DFT results

Ga1 Ir1 Li2 in F-43m
functional: MS2
mean atomic volume: 13.1 Å^3/atom
experiment: Ga1 Ir1 Li2 (Fm-3m): volume 13.77 Å³/atom (diffraction)

ordered Sn0.25Ge0.75O2 in C2/m
functional: DFT (LDA)
mean atomic volume: 9.8 Å^3/atom

ordered Hf0.5Zr0.5O2 in Pc
functional: PET-OMAD-S (machine-learned potential)
lowest optical phonon frequency at Γ (imaginary shown as negative): 100.4 cm⁻¹

omeiite (OsAs2), (010) plane strained biaxially by +1.5%, remaining dimensions unchanged
functional: DFT (LDA)
lowest optical phonon frequency at Γ (imaginary shown as negative): 126.3 cm⁻¹